First-principles data

crystal & symmetry & case & method & remark & result & measured \\
\hline
Cd$_{2}$La$_{2}$O$_{2}$PSb & #99 & silicon substitutional on antimony (Si$_{Sb}$), substitution level 1/4 & r²SCAN & - & calculated widest gap in the density of states around E$_{F}$ 1.104 eV; calculated E$_{LUMO}$ − E$_{HOMO}$ 0.000 eV & - \\
As$_{2}$Te$_{3}$ (arsenic tritelluride) & - & 2D slab & rMS-RPBEl & - & calculated widest gap in the density of states around E$_{F}$ 0.648 eV; calculated E$_{LUMO}$ − E$_{HOMO}$ 0.648 eV & - \\
Mg$_{3}$Nb$_{6}$O$_{11}$ & #164 & arsenic substitutional on oxygen (As$_{O}$) (next to 1 Mg and 3 Nb), substitution level 1/22 & HSE & - & calculated widest gap in the density of states around E$_{F}$ 0.298 eV; calculated E$_{LUMO}$ − E$_{HOMO}$ 0.000 eV & - \\
weberite strontium pyroantimonate & - & - & HISS & - & calculated widest gap in the density of states around E$_{F}$ 4.389 eV; calculated E$_{LUMO}$ − E$_{HOMO}$ 4.389 eV & band gap = 4.0 eV (weberite) \\
Hf$_{2}$S$_{3}$Se$_{3}$Zr & #157 & neutral selenium vacancy (V$_{Se}$), 27-site supercell & r2SCAN+D3(BJ) & - & calculated widest gap in the density of states around E$_{F}$ 1.313 eV; calculated E$_{LUMO}$ − E$_{HOMO}$ 0.000 eV & - \\
zinc metasilicate ilmenite & - & germanium substitutional on zinc (Ge$_{Zn}$), substitution level 1/8 & HSE & - & calculated widest gap in the density of states around E$_{F}$ 3.527 eV; calculated E$_{LUMO}$ − E$_{HOMO}$ 3.527 eV & - \\
24R-silicon carbide & #160 & chlorine substitutional on carbon (Cl$_{C}$) (site 3 of 8), doped with 3.12% chlorine & r²SCAN & doubtful & calculated widest gap in the density of states around E$_{F}$ 0.903 eV & undoped SiC (24-layer polytype, R3m): band gap = 2.73 eV (optical) \\
Cd$_{3}$Mg$_{3}$S$_{2}$Te$_{4}$ & #1 & antimony substitutional on tellurium (Sb$_{Te}$) (site 3 of 4), substitution level 1/12 & HSE & - & calculated widest gap in the density of states around E$_{F}$ 1.437 eV; calculated E$_{LUMO}$ − E$_{HOMO}$ 0.000 eV & - \\
BaP$_{2}$S$_{8}$Ti & #147 & arsenic substitutional on phosphorus (As$_{P}$), substitution level 1/6 & r2SCANh+SOC & - & calculated widest gap in the density of states around E$_{F}$ 1.429 eV; calculated E$_{LUMO}$ − E$_{HOMO}$ 1.429 eV & - \\
melilite-type Be$_{2}$O$_{7}$SiY$_{2}$ & - & neutral yttrium self-interstitial (Y$_{i}$), 48-site supercell & rVV10 & - & calculated widest gap in the density of states around E$_{F}$ 3.720 eV; calculated E$_{LUMO}$ − E$_{HOMO}$ 0.169 eV & - \\
KPZn & #194 & selenium substitutional on phosphorus (Se$_{P}$), substitution level 1/8 & RS-DDH & - & calculated widest gap in the density of states around E$_{F}$ 1.011 eV; calculated E$_{LUMO}$ − E$_{HOMO}$ 0.000 eV & - \\
BiCsNaTl & #160 & neutral sodium vacancy (V$_{Na}$), 32-site supercell & r2SCAN+D4 & - & calculated widest gap in the density of states around E$_{F}$ 0.719 eV; calculated E$_{LUMO}$ − E$_{HOMO}$ 0.000 eV & - \\
MgO$_{3}$Zn$_{2}$ & #164 & - & HSE & - & calculated widest gap in the density of states around E$_{F}$ 3.430 eV; calculated E$_{LUMO}$ − E$_{HOMO}$ 3.430 eV & MgO3Zn2 (alloy, P63mc): band gap = 3.99 eV (film, optical transmission) \\
BrF$_{4}$Li & #82 & neutral fluorine vacancy (V$_{F}$), 48-site supercell & HSE & - & calculated widest gap in the density of states around E$_{F}$ 2.918 eV; calculated E$_{LUMO}$ − E$_{HOMO}$ 2.918 eV; total magnetic moment per cell 1 Bohr magnetons; highest spin moment of any atom 0.357 Bohr magnetons & - \\
CuNaS$_{3}$Zr & #63 & cadmium substitutional on copper (Cd$_{Cu}$), substitution level 1/6 & HSE & - & calculated widest gap in the density of states around E$_{F}$ 1.483 eV; calculated E$_{LUMO}$ − E$_{HOMO}$ 0.000 eV & undoped CuNaS3Zr (Cmcm): band gap = 1.4 eV (powder, diffuse reflectance) \\
Al$_{2}$InN$_{4}$Sc & #166 & phosphorus substitutional on nitrogen (P$_{N}$) (site 4 of 5), doped with 3.12% phosphorus & HSE & - & calculated widest gap in the density of states around E$_{F}$ 1.969 eV; calculated E$_{LUMO}$ − E$_{HOMO}$ 1.969 eV & - \\
KLaO2 & P63/mmc & Ca substituting for K, 1 in 8 & HSE & - & calculated widest gap in the density of states around E$_{F}$ 4.903 eV; calculated E$_{LUMO}$ − E$_{HOMO}$ 0.000 eV & - \\
GeBi4Te7 & P-3m1 & Rh substituting for Bi (site 2 of 2), 1 in 16 & HSE & - & calculated widest gap in the density of states around E$_{F}$ 0.946 eV; calculated E$_{LUMO}$ − E$_{HOMO}$ 0.946 eV & undoped GeBi4Te7 (P-3m1): band gap = 0.21 eV (electrical resistivity) \\
Ga$_{5}$P$_{4}$Sb & #8 & - & HSE & - & calculated widest gap in the density of states around E$_{F}$ 1.469 eV; calculated E$_{LUMO}$ − E$_{HOMO}$ 1.469 eV & - \\
CaGe$_{2}$O$_{5}$ & #55 & - & GW (G0W0 from r2SCAN) & - & calculated widest gap in the density of states around E$_{F}$ 5.491 eV; calculated E$_{LUMO}$ − E$_{HOMO}$ 5.491 eV & - \\
wurtzite gallium phosphide & - & - & HSE & - & calculated widest gap in the density of states around E$_{F}$ 2.136 eV; calculated E$_{LUMO}$ − E$_{HOMO}$ 2.136 eV & GaP (wurtzite, P63mc): band gap = 2.13 eV (nanostructure, 4 K) \\
orthorhombic antimony triselenide & #62 & iodine substitutional on selenium (I$_{Se}$) (3-fold site), substitution level 1/24 & r2SCAN+rVV10 & - & calculated widest gap in the density of states around E$_{F}$ 0.772 eV; calculated E$_{LUMO}$ − E$_{HOMO}$ 0.000 eV & undoped Sb2Se3 (Pnma): band gap = 1.2 eV (300 K) \\
In5GaN6 & P2 & neutral N vacancy (next to 4 In), 24-atom cell & HSE & - & calculated widest gap in the density of states around E$_{F}$ 1.419 eV; calculated E$_{LUMO}$ − E$_{HOMO}$ 0.000 eV & - \\
Cd4Zn4Se7Te & Pm & Au substituting for Zn (site 4 of 4), 1 in 8 & HSE & - & calculated widest gap in the density of states around E$_{F}$ 1.177 eV; calculated E$_{LUMO}$ − E$_{HOMO}$ 0.000 eV & - \\